Computed values

Q: What does r²SCAN give for the (001) facet of Mg2LaY2 (Cmcm) (5.5-Å-thick slab)?
A: The DOS within ~0.2 eV of E_F is 1.192 states/eV per atom.

Task: estimate the rev-vdW-DF2 result for omega-phase Ti.
Answer: DOS within ~0.4 eV of E_F 1.187 states/eV per atom

Q: What does SCAN give for L12 Fe3Ge?
A: The DOS within ~0.4 eV of E_F is 0.482 states/eV per atom, the degree of spin polarisation around E_F is -1.47 % and the maximum atom-resolved spin moment is 2.636 Bohr magnetons.
In experiments on it, the ordered moment is 2.2 μB (for Fe, magnetization and Mossbauer spectroscopy).

Task: estimate the rev-vdW-DF2 result for a Sn_Se center in 1T-TiSe2 (P-3m1) (1 in every 18 substituted).
Answer: substitution energy E_sub 1.78 eV

Task: estimate the OFR2 result for a Ta_Ti center (site 1 of 2) in Ti3GeO8 (P-4m2) (1 in every 12 substituted) (remark: doubtful: the moment doesn't fit the electron count, so bands are partly filled on this k-mesh).
Answer: M_tot per cell 0.553 Bohr magnetons and maximum atom-resolved spin moment 0.080 Bohr magnetons

Task: estimate the LDA result for a Ru_Mo center in β-MoB2 (1 in every 8 substituted).
Answer: DOS within ~0.4 eV of E_F 0.290 states/eV per atom

Q: What does MACE-MPA-0 (machine-learned potential) give for Pd2CoNiSb8 (P-1)?
A: The atomic volume is 21.9 Å3/atom.

Task: estimate the HSE result for the (11-20) facet of La4InGa3 (R-3m) (10.6-Å-thick slab) (remark: doubtful: the cells may differ in a second way, such as a distortion that only some of them made, so their differences needn't come from the stated change).
Answer: workfunction 2.86 eV

Q: What does optB88-vdW give for ZrTiCo2Ge2 (Cm)?
A: The DOS within ~0.4 eV of E_F is 0.806 states/eV per atom.

Q: What does MACE-MPA-0+D3(BJ) (machine-learned potential) give for Sn2ZnO3 (Pmmn)?
A: The formation energy from the elements is -1.35 eV/atom.

Q: What does r²SCAN+rVV10 give for CsRbMn2Br6 (P-6m2) (remark: not the ground state; doubtful)?
A: The hole effective mass (harmonic mean over directions) is 1.066 m_e.

Q: What does r²SCAN give for Y substituting for Sc in ScZr4N4 (I4/m) (1 in 4)?
A: The substitution energy E_sub is 0.54 eV.

Task: estimate the vdW-DF-cx result for an I_S center (site 4 of 4) in V2TaMoS8 (Pmm2) (1 in every 16 substituted).
Answer: DOS within ~0.4 eV of E_F 0.562 states/eV per atom, M_tot per cell 0.004 Bohr magnetons and maximum atom-resolved spin moment 0.002 Bohr magnetons

Task: estimate the r²SCAN result for Sr2MgIr4Sb3 (P-4m2).
Answer: lattice parameter a 4.382 angstrom and c-axis length 11.15 angstrom

Task: estimate the BEEF-vdW result for the (010) surface of Sr4Ca3Au2 (C2/m) (8.3 Å film) (remark: doubtful: it includes the strain energy of another functional's geometry).
Answer: surface energy 0.48 J/m²

Task: estimate the PET-MAD-S 1.6+D3(BJ) (machine-learned potential) result for CsAlSe2 (Ama2).
Answer: atomic volume 37.1 Å3/atom

Task: estimate the r²SCAN+D3(BJ)-ATM result for the (010) facet of Cu2SiS3 (Fdd2) (11.0-Å-thick slab) (remark: doubtful: the result may owe much to the strain of another method's geometry).
Answer: calculated energy band gap 1.27 eV
Experiment gives bulk Cu2SiS3 (Cc) a band gap of 2.56 eV (powder).

Q: What does GGA-PBEsol give for the (100) facet of Sr2Ag2NiO2Se2 (I4/mmm) (5.9-Å-thick slab)?
A: The workfunction is 3.86 eV.

Task: estimate the HSE result for Na2LiRhH6 (Fm-3m).
Answer: electron band mass 0.66 m_e

Task: estimate the GGA-PBEsol result for Zr3Pd5 (P4/mmm).
Answer: atomic volume 17.1 Å3/atom

Q: What does optB86b-vdW give for Sn4Ge6S2Te5Se3 (Pm)?
A: The median optical transition energy E_med is 1.714 eV and the ΔH_mix relative to Sn2Ge3SSe4 (R3m) and Sn2Ge3STe4 (R3m) is 12.99 meV per atom.

Task: estimate the GGA-PBEsol result for the (100) surface of PtPd3Ni4 (I4/mmm) (5.7 Å film).
Answer: DOS within ~0.2 eV of E_F 1.676 states/eV per atom, degree of spin polarisation around E_F -62.51 % and maximum atom-resolved spin moment 0.878 Bohr magnetons

Task: estimate the HSE result for a thin (100)-oriented layer of Y2RhNiAl (slab thickness of about 8 Å, indexed in the ordered cell, Al atoms nearest the surface replaced with In).
Answer: workfunction 3.72 eV

Task: estimate the HSE result for a neutral B interstitial in NbPt3 (I4/mmm) (36-atom cell, Pt-rich) (remark: doubtful: it includes the strain energy of another functional's geometry).
Answer: E_form 1.05 eV